Computed values

Crystal; Space group; System; Functional; Remark; Result; measured
SnSSe; P3m1; biaxially strained by -1.6% in the (0001) plane; r2SCAN+rVV10; -; calculated bandgap 0.53 eV; SnSSe (alloy, P-3m1): band gap 1.59 eV (nanostructure, diffuse reflectance)
PbNi3Hf4O12; Pm; -; PBE+U; -; calculated E_CBM − E_VBM over the mesh k-points only (may exceed the true Eg, taken as 0 if below 0.1 eV) 2.72 eV; -
SnPtS4; -; freestanding sheet, uniaxial ε = +2% along the shortest lattice translation; BLYP; -; electron affinity (EA) 4.83 eV; -
LiAg2Al; P4/mmm; biaxially strained by +1% in the (001) plane; PBE+SOC; -; calculated bandgap 0.00 eV; -
TlBiS2; R-3m; -; PBE0@PBE; -; calculated direct band gap 1.455 eV; band gap 0.4 eV
Ag2MnF5; C2/c; -; PBE+U; -; V/N 14.9 Å³ per atom; -
BaCuGaP2; I-4m2; +1% [100] uniaxial strain; r2SCAN+D3(BJ); doubtful; average DOS within approximately ±0.2 eV of the Fermi level 0.072 states/eV per atom; -
Pt3IrGeSi3; Pm; -; GGA-PBE; -; average DOS within approximately ±0.2 eV of the Fermi level 0.260 states/eV per atom; -
Ca4AsI5; I4/mmm; -; PBE+D3(BJ); -; "mass per unit volume 3.699 g cm⁻³; ⟨dNN⟩ 2.997 angstrom; length of lattice vector a 6.132 angstrom; lattice parameter c 20.77 angstrom; mean first-shell distance ⟨R⟩ for the Ca site 3.059 angstrom"; -
MgCd2Se3; Cmc21; on the lattice of MgCd2S3; GGA-PBEsol; without LO-TO splitting; top zone-centre optical mode 354 cm⁻¹; -
B2NP; P-3m1; at 3 GPa; rVV10; -; average DOS within approximately ±0.2 eV of the Fermi level 0.097 states/eV per atom; -
Ga3Al2N5; I-4m2; -; DFT-LDA; -; calculated direct band gap 2.301 eV; Al0.4Ga0.6N (alloy, wurtzite, P63mc): band gap 4.22 eV (film, 295 K, optical transmission)
ordered CuSe0.5Te0.5; P-6m2; -; GGA-PBEsol; -; "mass per unit volume 7.672 g cm⁻³; ⟨dNN⟩ 2.587 angstrom; length of lattice vector a 3.996 angstrom; lattice parameter c 5.223 angstrom; average Cu-site bond length (7 nearest neighbors) 2.633 angstrom"; -
Sc7InN8; P2/m; -1.5% biaxial strain in the (001) plane; PET-OMat-S+D3(BJ) (machine-learned potential); -; "energy relative to the unstrained structure 7.487 meV per atom; mean in-plane stress σ∥ (positive = tensile) -7.162 GPa"; -
NaLiSiH6; F-43m; -; GGA-PBE; -; "length of lattice vector a 7.057 angstrom; mass per unit volume 1.211 g cm⁻³; ⟨dNN⟩ 1.740 angstrom; shortest Li–X distance (X in the first shell) 1.923 angstrom; d_max from Li to its first coordination shell 1.923 angstrom"; -
MoReS3Se; -; freestanding sheet, uniaxial ε = +0.75% along the shortest lattice translation; GGA-PBEsol; -; lateral strain ε_lat (in-plane) -0.081 %; -
Pb3Sn2S2Se3; R-3m; -; GGA-PBE; -; heat of formation -0.50 eV atom⁻¹; -
ordered InP0.5As0.5; P-4m2; -; GGA-PBE; doubtful; "stiffness matrix element C44 33.79 GPa; Poisson's ratio (Hill) 0.297; Vickers hardness (empirical model) 3.803 GPa; polycrystalline longitudinal elastic wave velocity vl 4.188 km/s; polycrystalline transverse sound velocity 2.250 km/s; Debye temperature ΘD from the average sound velocity 246.3 K"; -
Hg3Zn3S5Se; P3m1; -; Stillinger-Weber (force field); -; "Hill shear modulus 27.14 GPa; VRH-averaged elastic modulus E 73.15 GPa; stiffness matrix element C11 117.6 GPa; stiffness matrix element C12 61.57 GPa; stiffness matrix element C13 59.04 GPa; stiffness matrix element C33 126.1 GPa"; -
InSn; P63/mmc; -; MACE-MPA-0 (machine-learned potential); -; V/N 29.7 Å³ per atom; -
SmY; P63/mmc; -; MACE-MPA-0 (machine-learned potential); not the ground state; V/N 33.0 Å³ per atom; -
B20 NiSi; P213; -; GGA-PBE; -; "length of lattice vector a 4.518 angstrom; mass per unit volume 6.248 g cm⁻³; ⟨dNN⟩ 2.366 angstrom; shortest distance between nickel and a neighbouring atom 2.366 angstrom"; NiSi (B31 (MnP type), Pnma): density 5.86 g/cm³
RuPtP2F2; P3m1; at 1.5 GPa; rev-vdW-DF2; -; "length of lattice vector a 3.408 angstrom; lattice parameter c 9.553 angstrom; mass per unit volume 6.843 g cm⁻³; ⟨dNN⟩ 2.283 angstrom; average Ru-site bond length (6 nearest neighbors) 2.268 angstrom"; -
CdPbSTe; R3m; -; PET-OMat-S (machine-learned potential); -; bulk modulus B 47 GPa; -